Simulation summary

| compound | symmetry | system | functional | remark | result | lab value |
|---|---|---|---|---|---|---|
| CSe$_{2}$ | P4$_{2}$/mnm | at 0.5 GPa, started as P42/mnm | HSE06+D3 | - | density 2.993 g/cm3; mean nearest-neighbour (NN) spacing 1.684 angstrom; minimum pair distance r$_{min}$ around C sites 1.684 angstrom | - |
| Mn$_{2}$Ni$_{2}$PdCu | I4/mmm | I4/mmm order with 67% unlike pairs | PET-OMat-S (machine-learned potential) | - | average volume per atom 12.8 Å3/atom | - |
| HfAuGeSi | P4/nmm | - | MACE-MPA-0 (machine-learned potential) | - | wavenumber of the lowest-lying optical phonon at the Brillouin zone centre (negative if imaginary) -43.88 cm-1 | - |
| V$_{4}$C$_{3}$O | R$\bar{3}$m | - | PBEsol+DMFT | - | largest paramagnetic-state d-shell local moment at long times 0.259 Bohr magnetons; largest instantaneous d-shell magnetic moment 1.796 Bohr magnetons; effective mass enhancement 1.322 | - |
| SrAu$_{3}$Al$_{2}$ | P6/mmm | - | hybrid DFT (HSE06) | - | ΔE$_{f}$ -0.56 eV per atom | - |
| CsKGe$_{2}$P$_{2}$ | P3m1 | - | DFT-PBEsol | - | ΔE$_{f}$ -0.28 eV per atom | - |
| HfN | P63/mmc | -1.5% uniaxial strain along [0001] | DFT (LDA) | - | N(E) within ~0.2 eV of E$_{F}$ 0.247 states/eV per atom | - |
| Pb$_{2}$LaTaO$_{6}$ | R$\bar{3}$ | - | hybrid DFT (HSE06) | - | incompressibility 96 GPa | - |
| alpha-rhombohedral B | - | +1.6% biaxial strain in the (11-20) plane | DFT (r2SCAN) | - | average volume per atom 7.4 Å3/atom | unstrained B (R-3m): volume = 7.32 Å³/atom (diffraction) |
| ScInTe$_{3}$ | Cmc2$_{1}$ | - | rev-vdW-DF2 | - | calculated VBM–CBM gap 0.33 eV | - |
| Ca2LaLuCu2Se6 | Pm | - | DFT-PBEsol | doubtful | m$_{h}$* (harmonic average over directions) 0.880 m₀ | - |
| Ni$_{3}$AgSn$_{2}$Sb | Cm | -3% biaxial strain in the (100) plane | HISS | - | average volume per atom 16.7 Å3/atom | - |
| Ba$_{2}$AuSe$_{2}$Br | R$\bar{3}$m | - | SCAN | - | ΔE$_{f}$ -1.71 eV per atom | - |
| Rb$_{3}$VSeTe$_{3}$ | R3m | - | DFT-PBEsol | - | ΔE$_{f}$ -0.75 eV per atom | - |
| GaAlSTeSe | P1 | P1 order with 36% unlike pairs | hybrid DFT (HSE06) | - | average volume per atom 26.8 Å3/atom | - |
| Fe$_{3}$Ni$_{7}$ | C2/m | +4.5% biaxial strain in the (001) plane | hybrid DFT (HSE06) | - | N(E) within ~0.2 eV of E$_{F}$ 0.219 states/eV per atom; spin polarization near the Fermi level 4.61 %; largest single-site spin moment (m$_{max}$) 3.523 Bohr magnetons | - |
| VCoGe | I4mm | - | DFT-PBEsol | without LO-TO splitting | highest phonon wavenumber at q = 0 (without LO–TO splitting) 300 cm-1 | - |
| PuBi | Fm$\bar{3}$m | - | DFT (r2SCAN) | - | ΔE$_{f}$ -0.79 eV per atom | formation enthalpy = -117 kJ/mol, or -0.60631 eV/atom (298 K) |
| KAlSe2 | I4/mcm | -2.4% biaxial strain in the (001) plane | hybrid DFT (HSE06) | - | (001) out-of-plane strain 0.492 % | - |
| cooperite (PtS) | - | - | DFT (r2SCAN) | - | average volume per atom 18.7 Å3/atom | volume = 18.36 Å³/atom (diffraction) |
| V$_{6}$NiBi$_{2}$ | P$\bar{6}$2m | on the lattice of Ti6NiBi2 | DFT-PBEsol | - | N(E) within ~0.2 eV of E$_{F}$ 1.370 states/eV per atom; spin polarization near the Fermi level -4.11 %; Hill shear modulus 21.38 GPa; Hill-averaged Young's modulus 56.79 GPa; C11 90.65 GPa; C12 39.46 GPa | - |
| In$_{3}$PAs$_{2}$ | Immm | - | r2SCAN+D4 | - | N(E) within ~0.2 eV of E$_{F}$ 0.517 states/eV per atom | - |
| Hf$_{3}$NbN | Pm$\bar{3}$m | - | PET-OMat-S (machine-learned potential) | - | average volume per atom 17.6 Å3/atom | - |
| Ba$_{2}$In$_{2}$O$_{5}$ | Ima2 | -0.5% biaxial strain in the (001) plane | DFT (r2SCAN) | - | calculated VBM–CBM gap 1.42 eV | Ba2In2O5 (Ima2): optical gap = 2.94 eV (at an unstated temperature, by diffuse reflectance spectroscopy, on a polycrystal) |